Task: estimate the r²SCAN result for WAlO₄ (space group Cmmm).
Answer: lattice constant a 6.335 angstrom, unit-cell parameter b 6.639 angstrom and c 2.824 angstrom

Task: estimate the r²SCAN result for Ta₄SiSe₈ (space group F4̄3m).
Answer: lattice constant a 10.40 angstrom

Q: What does r²SCAN+rVV10 give for W₂Mo₂Se₅Te₃ (space group Pm)?
A: The lattice constant a is 5.866 angstrom, the unit-cell parameter b is 3.395 angstrom and the c is 13.68 angstrom.

Q: What does r²SCAN give for an aluminum dopant on a silicon site in Ti₆GaSi (space group P6̄m2) (1 out of 6)?
A: The lattice constant a is 5.668 angstrom, the c is 4.569 angstrom, the mean dopant–neighbour distance over the 12 closest atoms is 2.835 angstrom and the relative change in mean atomic volume is 0.596 %.

Q: What does PBEsol give for a (100) film of TaNb₂W₂Mo (ca. 10 Å thick, in the ordered crystal's own setting)?
A: The lattice constant a is 4.554 angstrom, the unit-cell parameter b is 13.52 angstrom, the average nearest-neighbor distance ⟨dNN⟩ is 2.659 angstrom and the geometric thickness (center to center of the outermost atoms) is 7.982 angstrom.

Task: estimate the r²SCAN result for a ruthenium dopant on a tantalum site in B1 tantalum carbide (1 out of 16).
Answer: lattice constant a 4.455 angstrom, mean dopant–neighbour distance over the 6 closest atoms 2.234 angstrom and relative change in mean atomic volume -0.457 %

Task: estimate the r²SCAN result for NbMoCo₄ (space group P6̄m2).
Answer: lattice constant a 4.674 angstrom and c 7.646 angstrom

Task: estimate the PBEsol result for a europium dopant on a barium site in BaSr₂SnN (space group P2/m) (1 out of 6).
Answer: lattice constant a 5.220 angstrom, unit-cell parameter b 5.222 angstrom, c 5.238 angstrom, mean dopant–neighbour distance over the 2 closest atoms 2.270 angstrom and relative change in mean atomic volume -1.574 %

Task: estimate the r²SCAN result for Na substituting for Li in LiBaSb (space group P63/mmc) (1 in 8).
Answer: lattice constant a 4.970 angstrom, c 9.140 angstrom, mean dopant–neighbour distance over the 3 closest atoms 2.970 angstrom and relative change in mean atomic volume 1.367 %

Q: What does r²SCAN give for Sc₆GaZn (space group Amm2)?
A: The lattice constant a is 4.987 angstrom, the unit-cell parameter b is 6.255 angstrom, the c is 10.84 angstrom, the volumetric mass density is 3.978 g/cm^3, the average nearest-neighbor distance ⟨dNN⟩ is 3.029 angstrom and the mean Zn–neighbor distance (12 nearest neighbors) is 3.087 angstrom.

Q: What does r²SCAN give for Lu substituting for Nb in Nb2AlC MAX phase (space group P63/mmc) (1 in 16)?
A: The lattice constant a is 3.119 angstrom, the c is 14.03 angstrom, the mean dopant–neighbour distance over the 3 closest atoms is 2.311 angstrom and the relative change in mean atomic volume is 1.479 %.

Task: estimate the r²SCAN result for a silicon dopant on a phosphorus site (site 1 of 5) in Ga₅AlP₅As (space group P3m1) (1 out of 15).
Answer: lattice constant a 3.869 angstrom, c 19.25 angstrom, mean dopant–neighbour distance over the 4 closest atoms 2.381 angstrom and relative change in mean atomic volume 0.446 %

Q: What does PBEsol give for a (010) film of Mg₂PtAg₃O₆ (approximately 14 Å in thickness, {11-20}-oriented with respect to the parent hexagonal axes)?
A: The lattice constant a is 5.297 angstrom, the unit-cell parameter b is 6.368 angstrom, the average nearest-neighbor distance ⟨dNN⟩ is 2.008 angstrom and the geometric thickness (center to center of the outermost atoms) is 12.13 angstrom.

Task: estimate the r²SCAN result for a rhodium dopant on an iridium site in D019 WIr₃ (1 out of 18).
Answer: lattice constant a 5.507 angstrom, c 4.394 angstrom, mean dopant–neighbour distance over the 12 closest atoms 2.732 angstrom and relative change in mean atomic volume -0.153 %

Q: What does r²SCAN give for Cu₈Sn (space group I4/mmm)?
A: The lattice constant a is 7.799 angstrom, the c is 3.724 angstrom, the volumetric mass density is 9.194 g/cm^3, the average nearest-neighbor distance ⟨dNN⟩ is 2.509 angstrom and the shortest interatomic contact is 2.478 angstrom.

Task: estimate the r²SCAN result for a zinc dopant on an indium site in AgInSiSe₄ (space group I4̄) (1 out of 5).
Answer: lattice constant a 5.814 angstrom, c 10.67 angstrom, mean dopant–neighbour distance over the 4 closest atoms 2.478 angstrom and relative change in mean atomic volume -1.162 %

Task: estimate the r²SCAN result for potassium bismuth sulfide (space group P3̄m1).
Answer: lattice constant a 4.096 angstrom and c 7.590 angstrom

Q: What does r²SCAN give for Mg₂Cd₂Se₃Te (space group C2)?
A: The lattice constant a is 13.73 angstrom, the unit-cell parameter b is 6.156 angstrom and the c is 6.154 angstrom.

Q: What does r²SCAN give for Bi substituting for Se in MgCd3Se2Te2 (space group Amm2) (1 in 8)?
A: The lattice constant a is 4.526 angstrom, the unit-cell parameter b is 9.041 angstrom, the c is 12.49 angstrom, the mean dopant–neighbour distance over the 4 closest atoms is 2.867 angstrom and the relative change in mean atomic volume is 1.707 %.

Q: What does r²SCAN give for a zirconium dopant on a barium site in BaTa₄O₆ (space group P4/mmm) (1 out of 4)?
A: The lattice constant a is 4.188 angstrom, the c is 8.155 angstrom, the mean dopant–neighbour distance over the 12 closest atoms is 2.775 angstrom and the relative change in mean atomic volume is -0.090 %.

Task: estimate the r²SCAN result for BaAu₃Ga₂ (space group P6/mmm) (remark: doubtful: the k-mesh, or the interpolation on it, may be too coarse).
Answer: lattice constant a 6.182 angstrom, c 3.945 angstrom and mean Ba–neighbor distance (18 nearest neighbors) 3.634 angstrom

Q: What does r²SCAN give for Sc5In3N8 (space group P2/m)?
A: The lattice constant a is 6.411 angstrom, the unit-cell parameter b is 3.237 angstrom and the c is 9.133 angstrom.

Q: What does r²SCAN give for K₂VBr₆ (space group Fm3̄m)?
A: The lattice constant a is 10.32 angstrom.

Task: estimate the PBEsol result for an iridium dopant on an iron site in L12-ordered Fe₃Pt (1 out of 24).
Answer: lattice constant a 3.683 angstrom, mean dopant–neighbour distance over the 12 closest atoms 2.615 angstrom and relative change in mean atomic volume 0.796 %

Q: What does r²SCAN give for HfFeGe (space group I4/mmm)?
A: The lattice constant a is 3.730 angstrom, the c is 13.72 angstrom, the volumetric mass density is 10.68 g/cm^3, the average nearest-neighbor distance ⟨dNN⟩ is 2.602 angstrom and the shortest interatomic contact is 2.549 angstrom.

Q: What does r²SCAN+D3(BJ) give for In₃Ga₃SeTe₅ (space group Cm)?
A: The lattice constant a is 18.00 angstrom, the unit-cell parameter b is 4.144 angstrom and the c is 10.62 angstrom.

Q: What does r²SCAN give for Sn₂BiSbSe₅ (space group Cm)?
A: The lattice constant a is 13.35 angstrom, the unit-cell parameter b is 5.895 angstrom and the c is 9.411 angstrom.

Q: What does r²SCAN+D3(BJ) give for TiOCl (space group Pmmn)?
A: The lattice constant a is 3.245 angstrom, the unit-cell parameter b is 3.989 angstrom, the c is 7.424 angstrom, the volumetric mass density is 3.432 g/cm^3, the average nearest-neighbor distance ⟨dNN⟩ is 2.133 angstrom and the average spacing between neighboring layers is 7.424 angstrom.
As measured, it has a = 3.38, b = 3.79, c = 8.03 Å (diffraction, on the paper's own axes) and a density of 3.14 g/cm³ (FeOCl type, 293 K, pycnometry).

Task: estimate the r²SCAN result for Y substituting for Ca in CaScNi2Al4 (space group Amm2) (1 in 4).
Answer: lattice constant a 6.858 angstrom, unit-cell parameter b 4.017 angstrom, c 9.805 angstrom, mean dopant–neighbour distance over the 13 closest atoms 3.075 angstrom and relative change in mean atomic volume -0.314 %

Q: What does PBEsol give for FeIn2S4 (space group I-42m)?
A: The lattice constant a is 5.569 angstrom, the c is 10.71 angstrom, the volumetric mass density is 4.135 g/cm^3, the average nearest-neighbor distance ⟨dNN⟩ is 2.326 angstrom and the shortest interatomic contact is 2.262 angstrom.
In the lab, FeIn2S4 (indite, Fd-3m) shows a density of 4.67 g/cm³ (calculated from X-ray cell).

Q: What does r²SCAN give for BaIr₂O₆ (space group P3̄1m)?
A: The lattice constant a is 5.317 angstrom and the c is 5.542 angstrom.

Q: What does r²SCAN give for InGa₅Al₂As₈ (space group R3m)?
A: The lattice constant a is 4.047 angstrom and the c is 79.45 angstrom.